{"compound": "Sb", "space_group": "Pm-3m", "system": "starting from the R-3m structure", "observed": "a = 3.16 Å (diffraction); Sb (rhombohedral, R-3m): density = 6.7 g/cm³ (293 K)", "method": "PBE+D3(BJ)", "lattice parameter a [Å]": 3.053, "mass per unit volume [g/cm3]": 7.105, "average distance from each atom to its closest neighbor [Å]": 3.053, "smallest separation between any antimony atom and another atom [Å]": 3.053}
{"compound": "Pb2ZrNbO6", "space_group": "P4/mmm", "system": "[001] axis strained uniaxially by +1%", "method": "DFT (PBEsol)", "lattice parameter a [Å]": 4.076, "c-axis lattice parameter [Å]": 8.246, "mass per unit volume [g/cm3]": 8.417, "average distance from each atom to its closest neighbor [Å]": 2.197, "shortest O–neighbor distance in the first coordination shell [Å]": 2.004, "first-shell O bond distance (max.) [Å]": 2.119}
{"compound": "mu-Nb6Fe7", "method": "DFT (PBE)", "lattice parameter a [Å]": 4.867, "c-axis lattice parameter [Å]": 26.63, "mass per unit volume [g/cm3]": 8.648, "average distance from each atom to its closest neighbor [Å]": 2.565, "shortest Fe–neighbor distance in the first coordination shell [Å]": 2.432, "first-shell Fe bond distance (max.) [Å]": 2.906}
{"compound": "TaWMoN3", "space_group": "R3", "system": "biaxial ε_∥ = +4.5%, (0001) plane", "method": "DFT (r2SCAN)", "lattice parameter a [Å]": 5.242, "c-axis lattice parameter [Å]": 8.371, "mass per unit volume [g/cm3]": 12.57, "average distance from each atom to its closest neighbor [Å]": 2.223, "shortest W–neighbor distance in the first coordination shell [Å]": 2.217, "first-shell W bond distance (max.) [Å]": 2.250}
{"compound": "alpha-SnO", "space_group": "P4/nmm", "observed": "a = 3.77 Å (tetragonal), density = 6.446 g/cm³ (tetragonal, 273 K)", "method": "PBE+D3(BJ)", "lattice parameter a [Å]": 3.838, "c-axis lattice parameter [Å]": 4.760, "mass per unit volume [g/cm3]": 6.383, "average distance from each atom to its closest neighbor [Å]": 2.241}
{"compound": "Sb2CO5", "space_group": "Imm2", "method": "PBE+D3(BJ)", "lattice parameter a [Å]": 3.430, "unit cell dimension b [Å]": 4.514, "c-axis lattice parameter [Å]": 13.47, "mass per unit volume [g/cm3]": 5.342, "average distance from each atom to its closest neighbor [Å]": 1.728}
{"compound": "CaZnSeTe", "space_group": "R3m", "method": "DFT (PBEsol)", "lattice parameter a [Å]": 4.102, "c-axis lattice parameter [Å]": 20.13, "mass per unit volume [g/cm3]": 5.299, "average distance from each atom to its closest neighbor [Å]": 2.811}
{"compound": "Mg4PbSiO8", "space_group": "F-43m", "system": "biaxial ε_∥ = +3%, (111) plane", "method": "DFT (PBEsol)", "lattice parameter a [Å]": 8.556, "mass per unit volume [g/cm3]": 4.892, "average distance from each atom to its closest neighbor [Å]": 1.909, "shortest Mg–neighbor distance in the first coordination shell [Å]": 2.006, "first-shell Mg bond distance (max.) [Å]": 2.261, "ε_zz (z normal to the (111) plane) [%]": -2.206}
{"compound": "SnPt3SSe7", "space_group": "Pm", "method": "PBE+D3(BJ)", "lattice parameter a [Å]": 6.521, "unit cell dimension b [Å]": 3.769, "c-axis lattice parameter [Å]": 10.21, "mass per unit volume [g/cm3]": 8.529, "average distance from each atom to its closest neighbor [Å]": 2.518, "conventional-cell β [degrees]": 90.46}
{"compound": "TiWO5", "space_group": "Pmn2_1", "method": "DFT (PBE)", "lattice parameter a [Å]": 3.814, "unit cell dimension b [Å]": 3.918, "c-axis lattice parameter [Å]": 12.69, "mass per unit volume [g/cm3]": 5.458, "average distance from each atom to its closest neighbor [Å]": 1.817}
{"compound": "ZnTe", "space_group": "P6_3mc", "observed": "ZnTe (cubic, F-43m): density = 5.636 g/cm³ (single crystal, 298 K)", "method": "DFT (PBEsol)", "lattice parameter a [Å]": 4.275, "c-axis lattice parameter [Å]": 14.02, "mass per unit volume [g/cm3]": 5.778, "average distance from each atom to its closest neighbor [Å]": 2.619, "shortest Zn–neighbor distance in the first coordination shell [Å]": 2.617, "first-shell Zn bond distance (max.) [Å]": 2.629}
{"compound": "MnFe5Co", "space_group": "Cm", "system": "+0.5% biaxial strain in the (100) plane", "method": "DFT (PBE)", "lattice parameter a [Å]": 8.489, "unit cell dimension b [Å]": 4.027, "c-axis lattice parameter [Å]": 4.737, "mass per unit volume [g/cm3]": 8.102, "average distance from each atom to its closest neighbor [Å]": 2.445, "shortest Co–neighbor distance in the first coordination shell [Å]": 2.436}
{"compound": "anti-CdI2-type Ta2C", "observed": "a = 3.105, c = 4.944 Å (hcp), density = 14.9 g/cm³ (X-ray density)", "method": "DFT (PBE)", "lattice parameter a [Å]": 3.124, "c-axis lattice parameter [Å]": 4.962, "mass per unit volume [g/cm3]": 14.80, "average distance from each atom to its closest neighbor [Å]": 2.197, "shortest Ta–neighbor distance in the first coordination shell [Å]": 2.197, "first-shell Ta bond distance (max.) [Å]": 2.197}
{"compound": "ordered LaAl0.5Ga0.5O3", "space_group": "R-3", "system": "under 20 GPa pressure", "method": "DFT (PBE)", "lattice parameter a [Å]": 5.334, "c-axis lattice parameter [Å]": 12.91, "mass per unit volume [g/cm3]": 7.367, "average distance from each atom to its closest neighbor [Å]": 1.976, "shortest Ga–neighbor distance in the first coordination shell [Å]": 1.933, "first-shell Ga bond distance (max.) [Å]": 1.933}
{"compound": "TiTaRu2", "space_group": "P4/mmm", "system": "biaxial ε_∥ = -2%, (110) plane", "method": "DFT (PBEsol)", "lattice parameter a [Å]": 3.069, "c-axis lattice parameter [Å]": 6.174, "mass per unit volume [g/cm3]": 12.32, "average distance from each atom to its closest neighbor [Å]": 2.608, "shortest Ti–neighbor distance in the first coordination shell [Å]": 2.591, "first-shell Ti bond distance (max.) [Å]": 2.667}
{"compound": "ordered Ta1.5Nb0.5C", "space_group": "P2/m", "method": "DFT (r2SCAN)", "lattice parameter a [Å]": 5.400, "unit cell dimension b [Å]": 3.120, "c-axis lattice parameter [Å]": 9.902, "mass per unit volume [g/cm3]": 13.13, "average distance from each atom to its closest neighbor [Å]": 2.192, "conventional-cell β [degrees]": 90.04}